We ran HSE06 on the neutral barium vacancy (12-fold site) in Ba3Sc2Sb4 (C2/m) (vs. pure elements, 36 atoms/cell) (remark: doubtful: it includes the strain energy of another functional's geometry) and found that its defect formation energy is 3.7 eV.
We ran PET-MAD-S 1.6 (machine-learned potential) on Au3Sn2Bi2(110) surface (C2/m) (12.1 Å thick layer) and found that its surface energy is 0.6 J/m².
We ran PBEsol on Hf5Rh4Cu (P4/mmm) (remark: without LO-TO splitting) and found that its top optical phonon is 166 cm⁻¹.
We ran HSE06 on TaGe(001) surface (P2_13) (10.2 Å thick layer) (remark: doubtful: it includes the strain energy of another functional's geometry) and found that its surface energy is 2.1 J/m².
When a (11-20) film of CuFeSb (about 8 Å thick, with Ag for the outermost Cu) is calculated with HSE06, the density of states within about 0.2 eV of the Fermi level is 0.256 states/eV per atom, the spin polarisation near the Fermi level is 25.70 % and the largest spin moment on one atom is 3.138 μB.
We ran HSE06 on CsPb2F5 (I4/mmm) and found that its lattice constant a is 4.762 Å and its lattice constant c is 14.70 Å.
When W2TlInO2Br8 (P-1) is calculated with r2SCAN+rVV10, the density is 6.266 g/cm³, the mean distance to the nearest neighbour is 2.448 Å, the lattice constant a is 6.749 Å, the lattice constant b is 7.581 Å, the lattice constant c is 8.591 Å and the mean distance from Tl to its 8 nearest neighbours is 3.332 Å.
When Ta2WAl (P4/mmm) is calculated with HSE06, the density of states within about 0.4 eV of the Fermi level is 0.409 states/eV per atom.
When the neutral gallium vacancy in TiGaF5 (C2/c) (28-atom supercell) is calculated with LDA, the calculated widest gap near the Fermi level is 1.851 eV and the calculated gap between filled and empty levels is 0.518 eV.
When the neutral gallium vacancy (next to 3 As, 2 Ga and 1 Sb) in Ga2AsSb (P2_1) (32-atom supercell) is calculated with r2SCAN, the density of states within about 0.4 eV of the Fermi level is 0.350 states/eV per atom.
When Cu2SnCl6 (R-3) is calculated with HSE06+D3, the volume is 24 Å³ per atom.
We ran vdW-DF2 on Co2Zr3Si4 (C2/m) and found that its density of states within about 0.4 eV of the Fermi level is 0.655 states/eV per atom.
We ran PBEsol on a neutral Ru vacancy (next to 6 Ru, 1 Sc and 7 Sn) in ScRu3Sn2 (P-3m1) (36-atom cell) (remark: doubtful) and found that its density of states within about 0.4 eV of the Fermi level is 0.446 states/eV per atom.
We ran r2SCAN on the (001) surface of CaNi4Sn6 (I-42m) (14.0 Å film) and found that its work function is 4.4 eV.
We ran r2SCAN on Ca2NiO4 (Fd-3m) and found that its energy of formation is -2.0 eV per atom.
We ran mBEEF on CrRh8 (I4/mmm) and found that its density of states within about 0.2 eV of the Fermi level is 0.948 states/eV per atom.
Measurements on ZnSe (F-43m) find an electron affinity of 3.9 eV. We ran PBEsol+D3 on ZnSe(010) surface (Pmmn) (18.4 Å thick layer) and found that its electron affinity is 4.2 eV.
We ran N12 on a (10-11) film of YSi2 (ca. 8 Å thick, outermost silicon exchanged for germanium) (remark: doubtful) and found that its density of states within about 0.2 eV of the Fermi level is 0.413 states/eV per atom.
When a sheet of SnS is calculated with PBEsol, the calculated band gap is 1.3 eV.
In experiments on CuAlBr4 (P-42c), the optical gap is 4.39 eV (powder, diffuse reflectance onset). When CuAlBr4 (C2) is calculated with GW (G₀W₀@HSE06), the calculated band gap is 4.9 eV.
When substitutional tungsten on the scandium site in full-Heusler ScPd2Sn (1 out of 8) is calculated with r2SCAN+SOC, the density of states within about 0.4 eV of the Fermi level is 0.434 states/eV per atom.
We ran r2SCAN on a (100) film of YNi2Zn4 (ca. 10 Å thick, in the ordered crystal's own setting, outermost Zn sites occupied by Hg) (remark: doubtful) and found that its density of states within about 0.2 eV of the Fermi level is 0.602 states/eV per atom.
When Pt3Ag2 (R-3m) is calculated with HSE06, the calculated band gap is 0.0 eV.
When substitutional indium on the lead site (site 1 of 4) in Pb7S5Se2 (C2/m) (1 out of 21) is calculated with SG4 (remark: doubtful: it includes the strain energy of another functional's geometry), the substitution energy is 0.5 eV.